Computed values

Calculations on wurtzite BP ((11-20) plane strained biaxially by +2.4%, remaining dimensions unchanged) with PBE (remark: doubtful) yield a mean electron effective mass of 0.36 m_e. When unstrained BP (zincblende, F-43m) is measured, the electron mass is 0.67 m_e (300 K). With PBEsol+D3, we obtain for Li3Sb (space group Fm-3m) (+1.8% shear strain between [001] and [110]) (remark: doubtful: differences from other cells or methods may come from unequal k-meshes, smearings or other settings) a mean electron effective mass of 0.35 m_e. Calculations on trigonal Cs2PdC2 (space group P-3m1) with PBEsol yield a long-wavelength refractive index (mean over directions) of 2.337. Calculations on tetragonal Sr2MoWO8 (space group I-4) with HSE06@PBE yield a theoretical band gap of 5.75 eV. Calculations on TiSb2 (space group I4/mcm) (+0.5% biaxial strain in the (001) plane) with PBEsol yield an energy relative to the unstrained cell of 0.678 meV/atom and a mean in-plane stress, positive in tension of 0.964 GPa. With r²SCAN, we obtain for B1 TaC ((001) biaxial strain, ε = +1%) a volume of 11.3 Å³/atom. Experimentally, unstrained TaC (Fm-3m) has a volume of 11.04 Å³/atom (diffraction). Calculations on Si with SCC-DFTB (tight binding) yield a volume of 20.3 Å³/atom. When Si (Fd-3m) is measured, the volume is 20.02 Å³/atom (298 K, diffraction). Calculations on trigonal GaBNP (space group P3m1) ((0001) biaxial strain, ε = +2.4%) with MACE-MPA-0+D3(BJ) (machine-learned potential) yield a volume of 12.2 Å³/atom. With PBEsol, we obtain for rhombohedral GaAlN2 (space group R-3m) a volume of 8.9 Å³/atom. With PBEsol, we obtain for B2 AlRu a volume of 13.2 Å³/atom. When it is measured, the volume is 13.39 Å³/atom (diffraction). Calculations on trigonal ScAlN2 (space group P3m1) with PBEsol yield a density of 3.392 g/cm³, a mean distance to the nearest neighbour of 1.940 Å, a lattice constant a of 3.328 Å, a lattice constant c of 5.102 Å and a mean distance from the Al site to its 4 nearest neighbours of 1.955 Å. With PBEsol, we obtain for trigonal WMoGeSi (space group P3m1) a phonon-limited resistivity at 300 K of 16.5 μΩ cm.